Computed values

| Formula | Space group | Case | Method | Remark | Result | experimental value |
|---|---|---|---|---|---|---|
| WSe3 | Pm-3m | - | DFT-r2SCAN | - | bulk elastic modulus 83 GPa | - |
| FeGa2Mn | P4/mmm | - | PET-OMat-S (machine-learned potential) | - | formation energy per atom -0.1 eV/atom | - |
| hexagonal close-packed Ag | - | (0001) biaxial strain, ε = -2% | EAM (force field) | - | atomic volume 17 Å³/atom | unstrained Ag (P63/mmc): volume 17.81 Å³/atom (diffraction) |
| LaBa2NbO6 | Amm2 | on the lattice of LaPb2NbO6 | HSE06@PBE | - | calculated direct gap Eg,dir 4.618 eV | - |
| Ca3Cl2Ga2O5 | I4/mmm | +2% uniaxial strain parallel to [110] | SevenNet-0+D3(BJ) (machine-learned potential) | - | atomic volume 14 Å³/atom | - |
| ordered HfSn0.5Si0.5O4 | I-4m2 | (100) biaxial strain, ε = +3% | r²SCAN+D3(BJ)-ATM | - | energy relative to the unstrained structure 23.38 meV per atom; average in-plane normal stress (+ tensile, − compressive) 10.21 GPa | - |
| rock-salt CTa | - | -2% uniaxial strain parallel to [111] | PET-OMat-S (machine-learned potential) | - | atomic volume 11 Å³/atom | unstrained CTa (Fm-3m): volume 11.04 Å³/atom (diffraction) |
| MoNi | P4/mmm | +1.6% biaxial strain in the (001) plane | DFT (LDA) | without LO-TO splitting | top zone-centre optical mode 237 cm-1 | - |
| AgB2Fe3 | P6_422 | - | DFT-PBE | - | maximum local spin moment 2.390 μ_B | - |
| Cd3OSi | Pm-3m | - | SevenNet-l3i5 (machine-learned potential) | - | bulk elastic modulus 65 GPa | - |
| BN2Sc | P4/mmm | - | DFT-PBE | - | lowest zone-center optical phonon frequency (negative if imaginary) -738.6 cm-1 | - |
| rock-salt InN | Fm-3m | - | revPBE | - | electronic density of states near the Fermi level (within about 0.2 eV) 0.015 states/eV per atom | - |
| ordered Mg0.5Cd0.5S0.5Te0.5 | P3m1 | (0001) biaxial strain, ε = +2% | PET-OMAD-S (machine-learned potential) | - | energy relative to the unstrained structure 4.809 meV per atom; average in-plane normal stress (+ tensile, − compressive) 1.319 GPa | - |
| Al3Te4 | Fd-3m | - | PET-MAD-S 1.6 (machine-learned potential) | - | bulk elastic modulus 53 GPa | - |
| calcite-type GaBO3 | R-3c | - | MACE-MPA-0 (machine-learned potential) | - | bulk elastic modulus 185 GPa | - |
| LaO6Sc2Y | R32 | under an applied pressure of 8 GPa | DFT-r2SCAN | - | hole eff. mass (directional harmonic avg.) 0.829 m₀ | - |
| Al2CuPt | P2_1 | - | SevenNet-0 (machine-learned potential) | - | atomic volume 14 Å³/atom | - |
| ordered HgS0.25Se0.5Te0.25 | P3m1 | - | DFT-PBEsol | - | density 7.891 g/cc; mean nearest-neighbour distance 2.650 Å; lattice parameter along the a axis 4.362 Å; c 28.60 Å; average of the 4 shortest interatomic distances from the Hg site 2.678 Å | - |
| ScGaAlInO6 | R3 | +1.5% uniaxial strain along [0001] | DFT-HSE06 | - | calculated band-gap energy 5.0 eV | - |
| KLaO6Ti2 | Fm-3m | - | DFT-PBE | - | atomic volume 12 Å³/atom | - |
| AsBiSr3 | Pm-3m | - | DFT-PBEsol | - | atomic volume 39 Å³/atom | - |
| BeCGeTe | I2_12_12_1 | - | DFT-r2SCAN | - | lattice parameter along the a axis 4.956 Å; cell parameter along the b axis 5.011 Å; c 10.86 Å; density 5.448 g/cc; mean nearest-neighbour distance 2.090 Å; smallest first-neighbour distance of tellurium 2.536 Å | - |
| ordered In0.75Ga0.25Te | - | 2D form, in-plane εxx = εyy = -1.5% | DFT-HSE06 | - | CBM depth below vacuum 3.7 eV | - |
| B4 MgO | - | fixed ZnO cell | HSEsol | - | calculated direct gap Eg,dir 5.206 eV | unstrained MgO (Fm-3m): band gap 7.6 eV |